Ta5Cr4 in I4/mmm
functional: SOGGA
remark: doubtful: it includes the strain energy of another functional's geometry
E_form: 0.0 eV atom⁻¹

Mg2AgAu3Zn10 in Cm
functional: DFT (PBEsol)
E_form: -0.2 eV atom⁻¹

BiAgSeTe in R-3m
functional: GAM
remark: doubtful: it includes the strain energy of another functional's geometry
E_form: -0.1 eV atom⁻¹

GaB4N3P2 in R3m
functional: PET-OMat-S (machine-learned potential)
E_form: -0.3 eV atom⁻¹

Fe6GaGe in P4/mmm
functional: TM
E_form: -0.2 eV atom⁻¹

TaNbCo3Cu in R3m
functional: r²SCAN+rVV10
remark: doubtful: a missing or small moment may come from starting with too little spin, or none
E_form: 0.0 eV atom⁻¹

ZrTi2WC4 in C2/m
functional: DFT (r2SCAN)
E_form: -0.8 eV atom⁻¹

ordered BaSi0.25Ge0.75 in Cm
functional: DFT (r2SCAN)
E_form: -0.7 eV atom⁻¹

Ti6C5Se in C2/m
functional: DFT (r2SCAN)
E_form: -0.9 eV atom⁻¹

Sr2Ag2CuO2Se2 in I4/mmm
functional: DFT (PBEsol)
E_form: -1.3 eV atom⁻¹

BaSrScFeO6 in F-43m
functional: TM
E_form: -2.6 eV atom⁻¹

CrCu3 in Pm-3m
functional: LAK
remark: not the ground state
E_form: 0.2 eV atom⁻¹

Cu3AuAg6 in C2
functional: DFT (PBEsol)
E_form: 0.1 eV atom⁻¹

Ta4TiAl3 in Fmmm
functional: SevenNet-l3i5 (machine-learned potential)
E_form: -0.2 eV atom⁻¹

Cu2ZnSnS4 in P-42m
functional: PET-OMAD-S (machine-learned potential)
E_form: -0.5 eV atom⁻¹
expt.: Cu2ZnSnS4 (I-4): formation enthalpy -468 kJ/mol (at 298 K, by reaction calorimetry from simple sulphides)

CuPd2In2 in P-3m1
functional: vdW-DF2
remark: doubtful: it includes the strain energy of another functional's geometry
E_form: -0.1 eV atom⁻¹

ordered V3Te0.5Se0.5 in P-3
functional: MS0
remark: doubtful: it includes the strain energy of another functional's geometry
E_form: -0.3 eV atom⁻¹

MoWO5 in Amm2
functional: GAM
remark: doubtful: it includes the strain energy of another functional's geometry
E_form: -1.5 eV atom⁻¹

Ag2Li2TiS4 in Cm
functional: DFT (LDA)
remark: doubtful: it includes the strain energy of another functional's geometry
E_form: -1.0 eV atom⁻¹

Cu4Lu4Se7S in Imm2
functional: PET-MAD-S 1.6 (machine-learned potential)
E_form: -1.2 eV atom⁻¹

ZrGeO4 in R-3m
functional: SevenNet-l3i5 (machine-learned potential)
E_form: -2.1 eV atom⁻¹

W4CuAgGa2 in Pm
functional: DFT (r2SCAN)
E_form: 0.2 eV atom⁻¹

Ni4Cu5In3 in P3m1
functional: DFT (PBEsol)
E_form: 0.0 eV atom⁻¹

Ti2Ru7 in Fmmm
functional: PET-OMat-S (machine-learned potential)
E_form: 0.0 eV atom⁻¹

SrCd2F6 in C2/m
functional: SevenNet-0 (machine-learned potential)
E_form: -2.7 eV atom⁻¹

Gd2HgPtAl8Ge4 in C2/m
functional: DFT (PBEsol)
E_form: -0.5 eV atom⁻¹

NiSi2P3 in Cm
functional: PET-OMat-S (machine-learned potential)
E_form: -0.2 eV atom⁻¹

ScTiRuIn in P4mm
functional: PET-MAD-S 1.6 (machine-learned potential)
E_form: -0.6 eV atom⁻¹

CaTiIrAl in F-43m
functional: hybrid DFT (HSE06)
E_form: -0.5 eV atom⁻¹

Zr3MoSe6 in R-3
functional: DFT (r2SCAN)
E_form: -1.3 eV atom⁻¹

Cs2AgCuBr6 in I4/mmm
functional: PET-MAD-S 1.6+D3(BJ) (machine-learned potential)
E_form: -1.3 eV atom⁻¹

Cd2ZnS2Se in Cmc21
functional: DFT (PBEsol)
E_form: -0.6 eV atom⁻¹